DFT results

[DFT (LDA)] Pa2SO3 (space group Pn-3m): electronic density of states near the Fermi level (within about 0.4 eV) = 1.223 states/eV per atom
[DFT-PBEsol] Cd2MoWO8 (space group P2), neutral O-site vacancy (V_O) (site 1 of 4), 24-site supercell: theoretical widest band gap in the vicinity of the Fermi level = 1.392 eV, theoretical HOMO-LUMO energy gap ΔE_HL = 1.020 eV
[PBE+D3(BJ)] InGa3Se3S (space group P3m1), neutral S on the Se site (S_Se) (site 1 of 3), 32-atom supercell, elemental reference states: defect formation enthalpy ΔH_f = -0.27 eV
[r²SCAN+D3(BJ)] elemental selenium (Se) (space group Pbam): electronic density of states near the Fermi level (within about 0.4 eV) = 0.475 states/eV per atom
[PET-OMAD-S+D3(BJ) (machine-learned potential)] double perovskite barium zinc tungstate: volume = 13.0 A^3/atom; vs experiment: volume = 13.37 Å³/atom (diffraction)
[DFT-PBE] Sn2GeSi (space group P3m1): lowest optical phonon frequency at Γ (imaginary shown as negative) = 40.78 cm^-1
[DFT-PBE] ordered Sn0.5Ge0.5O2 (space group Pmn21), (100) slab, 7.7-Å-thick slab: electron affinity (EA) = 6.26 eV
[r²SCAN+D4] Tl3Al3Se5Te (space group Cm): volume = 29.1 A^3/atom
[optB88-vdW] YCI (space group C2/m), 2D form, 2-layer-thick film: electronic density of states near the Fermi level (within about 0.2 eV) = 0.307 states/eV per atom
[DFT (LDA)] wurtzite GaAs (space group P63mc), (10-10) surface, 13.7 Å film: electron affinity (EA) = 4.23 eV; vs experiment: GaAs (cubic, F-43m): electron affinity = 4.07 eV
[DFT-PBEsol] iridium dioxide (IrO2) (space group P42/mnm), (001) slab, 9.5-Å-thick slab: workfunction = 5.01 eV
[DFT-PBE] titanium(II) oxide (TiO) (space group P-62m), (10-10) slab, 11.4-Å-thick slab: workfunction = 3.08 eV; vs experiment: TiO (phase not stated): work function = 4.7 eV (photoemission spectroscopy)
[rev-vdW-DF2] Sn3V2O8 (space group C2): cell parameter a = 9.343 Å, lattice constant b = 6.428 Å, length of lattice vector c = 7.444 Å, ρ_calc = 4.838 g/cm^3, mean nearest-neighbour distance = 1.840 Å, angle between the a and c axes of the conventional cell = 115.9 deg
[DFT (LDA)] La2CuAl7 (space group P4mm): electronic density of states near the Fermi level (within about 0.4 eV) = 0.403 states/eV per atom
[DFT-PBEsol] Al2Ga2CO4 (space group Cc) (remark: doubtful): m_h* (harmonic average over directions) = 4.227 m₀
[r²SCAN+rVV10] TiVP2Te6 (space group C2), Se-on-P substitution (Se_P), doped with 16.7% selenium: electronic density of states near the Fermi level (within about 0.4 eV) = 0.428 states/eV per atom, spin polarisation near the Fermi level = 16.57 %, total magnetic moment per cell = 4.971 μB, largest single-site spin moment (m_max) = 2.174 μB